Computed values

| Crystal | Functional | Mean atomic volume [Å3/atom] | experiment |
|---|---|---|---|
| brookite (titanium dioxide) | GGA-PBE | 11.0 | volume = 10.72 Å³/atom (diffraction) |